DFT results

* CdS2O7 (C2): r²SCANh calculated band gap 5.9 eV
* Ba3Lu2O5Cl2 (I4/mmm): DFT (PBE) net magnetization 0.0 μ_B/atom
* SnY (Cmcm), compare: elements: DFT (PBEsol) GGA-PBEsol atomic volume 26.58 Å3/atom, PBEsol formation energy -0.836 eV atom⁻¹
* KLa3GeS3 (R3m): HSE06 hybrid DFT calculated band gap 0.2 eV
* ReYB4 (Pbam): r2SCAN meta-GGA ρ_calc 8.51 g/cm³, ΔE vs. competing phases -17 meV/atom, cohesive energy per atom 6.71 eV atom⁻¹, density of states at the Fermi level 0.26 per eV per atom
* Cu5LuS4 (P2/c): HSE06 hybrid DFT ΔEf -0.8 eV atom⁻¹
* TlCuCdTe2 (I-4m2): r²SCAN+rVV10 V/N 28 Å3/atom
* V6NbGe4As2 (P6/mmm): r2SCAN meta-GGA ΔEf -0.4 eV atom⁻¹
* Al3FeZr2 (Pmna): r2SCAN meta-GGA V/N 17 Å3/atom
* LaPt2 (I41/amd): r2SCAN meta-GGA net magnetization 0.0 μ_B/atom
* LiBS2 (Pna21): HSE06 hybrid DFT calculated smallest direct gap 4.52 eV
* FeGeP2 (I-42d): r2SCAN meta-GGA ΔEf -0.1 eV atom⁻¹
* AuRbS (Cmcm): r²SCAN+rVV10 calculated band gap 2.3 eV
* MnVCs2H6 (Fm-3m): r2SCAN meta-GGA calculated band gap 1.2 eV
* Ni3PtN (Pm-3m): r2SCAN meta-GGA ρ_calc 11.92 g/cm³, ΔE vs. competing phases 41 meV/atom, cohesive energy per atom 4.92 eV atom⁻¹, density of states at the Fermi level 1.09 per eV per atom
* Be2MgS4 (P21/c): r2SCAN meta-GGA ΔEf -1.1 eV atom⁻¹
* PbAg2O2 (C2/c): r²SCAN+rVV10 V/N 17 Å3/atom [measured: volume 17.34 Å³/atom (diffraction)]
* Na2PdBr5 (P-1), gap: HSE06, wavelength: 589, thickness: 500: an independent-particle absorption spectrum (r²SCAN+rVV10, shifted to HSE06's gap) calculated absorption onset offset E_onset − Eg 0.15 eV, difference in optical absorption threshold between polarizations 0.82 eV, theoretical maximum solar cell efficiency for a film 500 nm thick 25.3 %, index of refraction at 589 nm 2.22, Δn at 589 nm 2.665
* Ag2ReCl6 (R-3): r²SCAN+rVV10 calculated smallest direct gap 1.61 eV
* Ra3Er4O9 (R3): HSE06 hybrid DFT (remark: 4f levels left out) calculated band gap 4.7 eV
* PtLa2N2 (I4/mmm): a learned potential, on a structure that the potential relaxed and DFT didn't mean atomic volume of the structure optimised with a machine-learned potential and not with DFT 17.55 Å3/atom, formation energy from a machine-learning potential on its own relaxed structure without DFT relaxation -1.314 eV atom⁻¹, ΔE_MLIP vs. competing phases (MLIP-relaxed, not DFT-relaxed) -97 meV/atom
* Cs3Mn2Fe4As6 (Fmmm): r2SCAN meta-GGA ρ_calc 5.18 g/cm³, ΔE vs. competing phases 5 meV/atom, cohesive energy per atom 3.45 eV atom⁻¹, density of states at the Fermi level 0.16 per eV per atom
* LiBiS2 (P2/m): DFT (PBE) V/N 24 Å3/atom
* CrVO2(CO3) (P-1): r2SCAN meta-GGA ΔEf -2.1 eV atom⁻¹
* Au4Lu (I4/m): DFT (PBE) ρ_calc 16.80 g/cm³, ΔE vs. competing phases -27 meV/atom, cohesive energy per atom 3.85 eV atom⁻¹, density of states at the Fermi level 0.29 per eV per atom
* KAsF4 (P21): r2SCAN meta-GGA net magnetization 0.0 μ_B/atom
* WO5Te (C2): r²SCAN+D4 ΔEf -1.8 eV atom⁻¹
* MgWPt6 (Fm-3m): r2SCAN meta-GGA ΔEf -0.5 eV atom⁻¹
* Cs4Mo2O7(O2) (P1): r²SCAN+U ΔEf -2.0 eV atom⁻¹
* ZrURa2O6 (Fm-3m): r²SCAN+U calculated band gap 1.6 eV
* Mg2Ni3Si5 (Ibam), no spin: r2SCAN meta-GGA V/N 14 Å3/atom
* Sn3Pb2Cs4 (P21): HISS calculated HISS band gap 1.15 eV, calculated difference between the lowest direct and fundamental band gaps (E_dir − Eg) in HISS 0.12 eV